zinc-blende ZnTe: theory against experiment

C44: calculated: rev-vdW-DF2 29.78 GPa; PET-OMAD-S+D3(BJ) (machine-learned potential) 32.4 GPa; SevenNet-0 (machine-learned potential) 21.4 GPa; CHGNet 0.3.0 (machine-learned potential) 8.87 GPa; revPBE+D3 31 GPa; LDA 35.1 GPa; GGA-PBE 29.59 GPa; LAK 33.7 GPa; bond-order (force field) 26.34 GPa; BEEF-vdW 27.7 GPa; HSE06 32.1 GPa; GGA-PBEsol 32.34 GPa; PBE0 32.5 GPa; PET-MAD-S 1.6 (machine-learned potential) 32.18 GPa | experiment: 31.2 GPa (cubic)
Band gap: calculated: GGA-PBE 1.09 eV; vdW-DF3-opt2 1.05 eV; LDA 1.29 eV; r²SCAN 1.79 eV; GW (G0W0@LDA) 1.94 eV; r2SCAN0 3.35 eV; rVV10 0.79 eV; GW (G0W0@PBE) 2.05 eV; PBEsol+D3(BJ)-ATM 1.40 eV; GW (G0W0@r2SCAN) 2.55 eV; PBE0 2.77 eV; rMGGAC 2.79 eV; r2SCAN+D3(BJ)-ATM+SOC 1.59 eV; DD-r2SCANH 2.50 eV | experiment: 2.26 eV (298 K)
Density: calculated: r2SCANh 5.61 g/cm³; r2SCAN+rVV10 5.7 g/cm³; r2SCAN+D4 5.68 g/cm³; HSEsol 5.72 g/cm³; LAK 5.32 g/cm³; GGA-PBEsol 5.737 g/cm³; PBE0 5.53 g/cm³; HSE06+D3 5.81 g/cm³; r²SCAN 5.61 g/cm³; SCAN 5.68 g/cm³; GGA-PBE 5.431 g/cm³; LDA 5.916 g/cm³; HSE06 5.52 g/cm³ | experiment: 5.636 g/cm³ (cubic, single crystal, 298 K)
Poisson's ratio: calculated: GGA-PBEsol 0.294; PBEsol+D3(BJ)-ATM 0.306; MS2 0.282; GGA-PBE 0.281; rev-vdW-DF2 0.29; r²SCAN 0.282; HSE06 0.28; PET-OMat-S (machine-learned potential) 0.302; PBE0 0.281; WC 0.294; LDA 0.296; B3LYP 0.259; LDA+U 0.296; optB88-vdW 0.291 | experiment: 0.31; 0.3 (isotropic average of measured elastic constants)
Highest zone-center phonon (calculated without LO-TO splitting): calculated: LDA 191.7 cm⁻¹; rev-vdW-DF2 172.1 cm⁻¹; r2SCAN0 179 cm⁻¹; HSE06 174 cm⁻¹; optB88-vdW 170 cm⁻¹; GGA-PBE 168.2 cm⁻¹; vdW-DF3-opt2 175 cm⁻¹; PBE0 175 cm⁻¹; r²SCAN 176.1 cm⁻¹; B3LYP 161 cm⁻¹; GGA-PBEsol 182.1 cm⁻¹; r2SCANh 177 cm⁻¹; HSEsol 183 cm⁻¹; optB86b-vdW 175 cm⁻¹ | experiment: 176.8 cm⁻¹ (inelastic neutron scattering at room temperature); 177 cm⁻¹ (zinc blende, single crystal, 300 K, off-resonance Raman)